First-principles data

- intermetallic Ir$_3$Co$_5$ (Cmm2): DFT (PBEsol) volume per atom 11.9 A^3/atom
- zirconium titanium nitride ZrTi$_2$N$_3$ (I4/mmm), -2% (001) biaxial strain: DFT (PBEsol) volume per atom 9.9 A^3/atom
- intermetallic CoNiSn$_2$ (P4/mmm): DFT-LDA volume per atom 14.8 A^3/atom
- W$_3$Ge$_2$Si$_4$ (Cm), at a pressure of 4 GPa: DFT (PBEsol) volume per atom 13.6 A^3/atom
- Ruddlesden-Popper Ba$_2$SnO$_4$ (I4/mmm): rigid-ion Morse (force field) volume per atom 16.4 A^3/atom; vs experiment: volume 16.17 Å³/atom (diffraction)
- hafnium tin selenide HfSn$_3$Se$_8$ (P-3m1): rev-vdW-DF2 volume per atom 26.7 A^3/atom
- TaRuS4 (P21/c), at 15 GPa: r2SCAN meta-GGA volume per atom 15.5 A^3/atom
- KLaHfScO$_6$ (F-43m): DFT (PBEsol) volume per atom 13.6 A^3/atom
- intermetallic In$_{10}$GaSn (C2): PET-OMAD-S (machine-learned potential) volume per atom 25.2 A^3/atom
- CaF2 (Pnma), at 2.5 GPa: DFT (PBEsol) volume per atom 11.9 A^3/atom; vs experiment: CaF2 (Fm-3m) at ambient pressure: volume 13.50 Å³/atom (100 K, diffraction)
- intermetallic LaIn$_3$ (Pm-3m): DFT (PBEsol) volume per atom 26.0 A^3/atom
- rutile-type RuO$_2$, +2.4% (001) biaxial strain: GFN1-xTB (tight binding) volume per atom 10.9 A^3/atom; vs experiment: unstrained RuO2 (P42/mnm): volume 10.46 Å³/atom (diffraction)